Calculated properties

rVV10 gives C6H10Br2N2Pt (P21/c, #14) a mean electron effective mass of 4.05 m_e.
mTASK gives C3H5N5 (P21/c, #14) (at 2 GPa) a computed smallest direct gap of 4.579 eV.
PET-OMAD-S (machine-learned potential) gives Hf3MoC4 (I4/mmm, #139) an elastic constant C44 of 118.5 GPa, a Poisson's ratio (Hill average) of 0.240, a longitudinal speed of sound in a polycrystal of 6.128 km/s, a transverse speed of sound in a polycrystal of 3.586 km/s and an elastic Debye temperature of 522.5 K.
Measurements on LiNbO3 (R-3c) find a volume of 10.29 Å³/atom (diffraction). HSE06 hybrid DFT predicts that paraelectric LN has a volume of 11 Å³/atom.
AM05 predicts that AuCu3 (Pmm2) has a density of states within about 0.2 eV of the Fermi level of 0.288 states/eV per atom and a mean Fermi velocity of 9.494 10⁵ m/s.
PET-MAD-S 1.6 (machine-learned potential) predicts that Hf5C4O (R-3m) (-1% uniaxial strain along [11-20]) has an energy relative to the unstrained cell of 1.456 meV/atom and a uniaxial stress, positive in tension of -3.663 GPa.
GGA-PBEsol gives Cs2LaRuO6 (Fm-3m, #225) a Poisson's ratio (Hill average) of 0.305, a longitudinal speed of sound in a polycrystal of 5.349 km/s, a transverse speed of sound in a polycrystal of 2.832 km/s and an elastic Debye temperature of 374.8 K.
GGA-PBEsol predicts that Ga6P4SbAs (C222, #21) has a lowest optical phonon at the zone centre (negative if imaginary) of 69.59 cm⁻¹.
N12 predicts that Al7PSb6 (I-4m2) (+0.5% uniaxial strain along [100]) has an energy relative to the unstrained cell of 0.179 meV/atom and a uniaxial stress, positive in tension of 0.440 GPa.
HSE06 hybrid DFT gives Pb3Cd2Te5 (R-3m, #166) a computed smallest direct gap of 1.297 eV.
GGA-PBEsol gives MgNb2Pt4Zn (R-3m, #166) a lowest optical phonon at the zone centre (negative if imaginary) of -42.83 cm⁻¹.
MS0 gives InTi2C (R-3m, #166) a density of states within about 0.2 eV of the Fermi level of 0.313 states/eV per atom and a mean Fermi velocity of 4.672 10⁵ m/s.
CHGNet 0.3.0 (machine-learned potential) gives LuGa2Al4P7 (Imm2) (at 0.5 GPa) a volume of 22 Å³/atom.
r2SCAN-L predicts that TaPt5 (P-62m, #189) has a computed band gap of 0.0 eV.
rev-vdW-DF2 gives Zr4S2Se5Te (P3m1, #156) a density of states within about 0.4 eV of the Fermi level of 0.222 states/eV per atom.
r2SCAN meta-GGA predicts that Ta2TiO6 (C2/m, #12) (C2/m order with 33% unlike pairs) has a density of states within about 0.4 eV of the Fermi level of 0.328 states/eV per atom, a spin polarisation near the Fermi level of 37.42 %, a largest spin moment on one atom of 0.650 μB and an energy relative to the C2/m order with 67% unlike pairs of 5.840 meV/atom.